{"formula": "Al2GaAs3", "sg": "Cm", "case": "Cm order with 39% unlike pairs", "xc": "GFN1-xTB (tight binding)", "atomic volume [Å3/atom]": 22.4}
{"formula": "GaIn2Sb3", "sg": "Imm2", "xc": "PET-OMat-S (machine-learned potential)", "atomic volume [Å3/atom]": 34.3}
{"formula": "bismuth oxyselenide", "sg": "I4/mmm", "case": "-1.5% uniaxial strain along [001]", "experiment": "unstrained Bi2O2Se (I4/mmm): volume 18.49 Å³/atom (diffraction)", "xc": "PET-OMat-S (machine-learned potential)", "atomic volume [Å3/atom]": 18.9}
{"formula": "h-boron nitride", "case": "+0.8% uniaxial strain along [11-20]", "experiment": "unstrained BN (P63/mmc): volume 9.04 Å³/atom (diffraction)", "xc": "DFT-LDA", "atomic volume [Å3/atom]": 8.6}
{"formula": "Cr2Na6O8BrCl", "sg": "P4mm", "xc": "DFT-LDA", "atomic volume [Å3/atom]": 15.1}
{"formula": "CrBaSb2", "sg": "I4/mmm", "case": "+1.5% uniaxial strain along [001]", "xc": "DFT (PBE)", "atomic volume [Å3/atom]": 30.6}
{"formula": "Ge5Sn", "sg": "P3m1", "xc": "MACE-MPA-0 (machine-learned potential)", "atomic volume [Å3/atom]": 25.2}
{"formula": "chromium(II) orthosilicate", "sg": "Fddd", "case": "-3% uniaxial strain along [001]", "experiment": "unstrained Cr2SiO4 (Fddd): volume 10.89 Å³/atom (diffraction)", "xc": "SevenNet-l3i5 (machine-learned potential)", "atomic volume [Å3/atom]": 11.4}
{"formula": "zinc-blende CdS", "sg": "F-43m", "case": "-0.5% biaxial strain in the (110) plane", "experiment": "unstrained CdS (F-43m): volume 24.81 Å³/atom (diffraction)", "xc": "Stillinger-Weber (force field)", "atomic volume [Å3/atom]": 24.7}
{"formula": "beta-LiAl", "sg": "Fd-3m", "xc": "MACE-MPA-0 (machine-learned potential)", "atomic volume [Å3/atom]": 15.9}
{"formula": "WGeSiO6", "sg": "P2", "xc": "MACE-MPA-0 (machine-learned potential)", "atomic volume [Å3/atom]": 17.5}
{"formula": "Bi2NbO6", "sg": "Pbca", "experiment": "volume 13.63 Å³/atom (295 K, diffraction)", "xc": "r2SCAN meta-GGA", "atomic volume [Å3/atom]": 13.7}
{"formula": "ZrHf3O8", "sg": "P-4m2", "xc": "DFT (PBEsol)", "atomic volume [Å3/atom]": 10.9}
{"formula": "TiTa5Ru6", "sg": "P2/m", "case": "at 3 GPa", "xc": "DFT (PBE)", "atomic volume [Å3/atom]": 15.6}
{"formula": "Al4P3As", "sg": "Pm", "case": "+0.75% biaxial strain in the (100) plane", "xc": "DFT (PBEsol)", "atomic volume [Å3/atom]": 21.3}
{"formula": "Co4GeSi3", "sg": "R3", "case": "+1% uniaxial strain along [11-20]", "xc": "GFN1-xTB (tight binding)", "atomic volume [Å3/atom]": 11.6}
{"formula": "tantalum pentoxide", "sg": "Cmmm", "experiment": "Ta2O5 (Pmmm): volume 12.73 Å³/atom (diffraction)", "xc": "MACE-MPA-0 (machine-learned potential)", "atomic volume [Å3/atom]": 14.2}
{"formula": "HZO", "sg": "Pc", "case": "-1.5% biaxial strain in the (001) plane", "xc": "rVV10", "atomic volume [Å3/atom]": 11.4}
{"formula": "Sn5Si", "sg": "P3m1", "xc": "GFN1-xTB (tight binding)", "atomic volume [Å3/atom]": 31.9}
{"formula": "Zn7MgO8", "sg": "Pm", "xc": "DFT (PBEsol)", "atomic volume [Å3/atom]": 11.8}
{"formula": "CaHF", "sg": "F-43m", "xc": "DFT (PBEsol)", "atomic volume [Å3/atom]": 13.1}
{"formula": "SnRuSr2O6", "sg": "Fm-3m", "xc": "MACE-MPA-0 (machine-learned potential)", "atomic volume [Å3/atom]": 13.3}
{"formula": "Ni3Co3Fe2", "sg": "P4mm", "case": "-1.5% biaxial strain in the (001) plane", "xc": "MACE-MPA-0 (machine-learned potential)", "atomic volume [Å3/atom]": 11.1}
{"formula": "Ti2Zr2HfN5", "sg": "R3m", "case": "-0.75% biaxial strain in the (0001) plane", "xc": "MACE-MPA-0 (machine-learned potential)", "atomic volume [Å3/atom]": 11.0}